First-principles data

Crystal	Space group	System	Theory	Remark	Result	measured
TiSnSe4	P-3m1, #164	-	PBE+D3(BJ)	-	density of states within about 0.4 eV of the Fermi energy 0.278 states/eV per atom	-
SiS2-type BeBr2	-	V_Br×, 30-atom supercell	DFT-r2SCAN	-	calculated HOMO-LUMO energy gap ΔE_HL 2.235 eV	-
CuAu-type InGaAs2	-	Ga_i×, supercell size: 32 atoms, reference: pure elements	SCAN	doubtful: it includes the strain energy of another functional's geometry	E_form 2.6 eV	-
InGaSSe	-	freestanding sheet	DFT-HSE06	doubtful	IP 6.8 eV	-
Hf3ZrO8	Pmm2, #25	O_i×, supercell size: 24 atoms, reference: pure elements	DFT-PBEsol	doubtful	E_form 1.9 eV	-
GaTe	-	Te_Ga× in a sheet, in the gallium-rich limit, using a cell of 36 atoms	DFT-PBEsol	-	E_form 2.7 eV	-
ZnSiN2	R3m, #160	(11-20) facet, film 6.1 angstroms in thickness	DFT-PBEsol	-	nearest-neighbor distance averaged over all atoms 1.750 angstrom; slab thickness between the outermost nuclei 5.271 angstrom; separation of the closest pair of atoms 1.642 angstrom	-
ScAlO3	R3c, #161	-	DFT-PBEsol	-	atomic volume 10 Å³ per atom	ScAlO3 (Pnma): volume 9.30 Å³/atom (293 K, diffraction)
CsTlClI	P4mm	(110) surface, 6.8 Å film	DFT-r2SCAN	-	conduction band minimum below the vacuum level 1.3 eV	-
GaAl4P5	Imm2, #44	Ga_P× (next to 4 Al), 30-atom supercell	PBEsol+D3	doubtful: the moment doesn't fit the electron count, so bands are partly filled on this k-mesh	total spin magnetic moment of the cell 1.54 Bohr magnetons; highest spin moment of any atom 0.437 Bohr magnetons	-
Ti2MnB6	R-3m, #166	-	DFT-PBE	-	magnetization M 0.3 μB per atom	-
α-quartz SiO2	P3121	(0001) surface, 9.1 Å film	HSE06@PBE	-	calculated energy gap 5.5 eV	bulk SiO2 (quartz, P3121): band gap 9.0 eV (approximate)
NbCoSn half-Heusler	-	(1 1 0) facet, film 6.2 angstroms in thickness	DFT-PBEsol	-	nearest-neighbor distance averaged over all atoms 2.488 angstrom; slab thickness between the outermost nuclei 4.477 angstrom; separation of the closest pair of atoms 2.404 angstrom	-
Al2GeSiO7	Cm	(010) surface, 7.8 Å film	DFT-PBEsol	-	surface energy 1.7 J m⁻²	-
InBP2	R3m, #160	(11-20) facet, film 7.3 angstroms in thickness	DFT-PBEsol	-	conduction band minimum below the vacuum level 4.5 eV	-
PtNiSi2	Pmc2_1, #26	(0 1 0) facet, film 17.2 angstroms in thickness	DFT (LDA)	-	nearest-neighbor distance averaged over all atoms 2.295 angstrom; slab thickness between the outermost nuclei 15.88 angstrom; separation of the closest pair of atoms 2.240 angstrom	-
LiZnPS4	I-4, #82	Ge_P, 1 in every 5 substituted	DFT-PBEsol	doubtful	substitutional energy 1.2 eV	-
Li2GaAlO4	C2/m, #12	(0 1 0) facet, film 4.3 angstroms in thickness	HSE06@PBE	-	calculated direct gap E_g,dir 3.680 eV	-
Sn5SeTe4	R-3m, #166	-	DFT-PBEsol	-	atomic volume 30 Å³ per atom	-
CsI3	Pnma	(001) surface, 5.0 Å film	DFT-r2SCAN	-	conduction band minimum below the vacuum level 3.9 eV	-
Na2LiN3C3O3	Cm, #8	-	DFT-PBE	-	calculated energy gap 4.5 eV	-
cubic SrTiO3	Pm-3m	-	SCAN	-	atomic volume 12 Å³ per atom	volume 11.85 Å³/atom (diffraction)
SiC	P3m1	P substituting for C (site 4 of 5), 1 in 20	DFT-PBE	doubtful: it includes the strain energy of another functional's geometry	substitutional energy 2.6 eV	-
KNaBi8O12I2	Immm, #71	-	RPBE	-	hole conductivity effective mass (directional harmonic mean) 1.471 m₀	-